When Mn2SbPSe6 (R3, no. 146) is calculated with rVV10, the volume is 24.3 Å³/atom.

We ran DFT-PBE on aluminum arsenide (AlAs) (+1.5% uniaxial deformation along [111]) and found that its volume is 23.8 Å³/atom. Experimentally, unstrained AlAs (F-43m) has a volume of 22.67 Å³/atom (diffraction).

When ScGa2AlN4 (P-42m, no. 111) (pressure: 16 GPa) is calculated with DFT-PBEsol, the volume is 11.0 Å³/atom.

We ran PET-OMat-S (machine-learned potential) on TiMoN2 (Cc, no. 9) (-1.5% (100) biaxial strain) and found that its volume is 9.8 Å³/atom.

When NbMoSe4 (Cm, no. 8) (+0.75% uniaxial deformation along [100]) is calculated with GFN1-xTB (tight binding), the volume is 18.4 Å³/atom.

When Mn3Co3Ga2N2 (Pmmm, no. 47) (-3% (100) biaxial strain) is calculated with DFT-PBEsol, the volume is 9.7 Å³/atom.

When Si11C (Pm) (-0.5% biaxial strain in the (001) plane) is calculated with DFT-PBE, the volume is 18.4 Å³/atom.

When NbMoS4 (P-3m1) is calculated with r²SCAN+D3(BJ), the volume is 18.6 Å³/atom.